As measured, Sr2NiTeO6 (C2/m) has a band gap of 3.71 eV (powder, 298 K, diffuse reflectance). Calculations on double perovskite Sr2NiTeO6 (C2/m) with HSE06 yield a theoretical E_g of 3.98 eV. Calculations on Tl24Mg3ZnCl32 (Pm-3m) with HSEsol yield a theoretical E_g of 3.23 eV.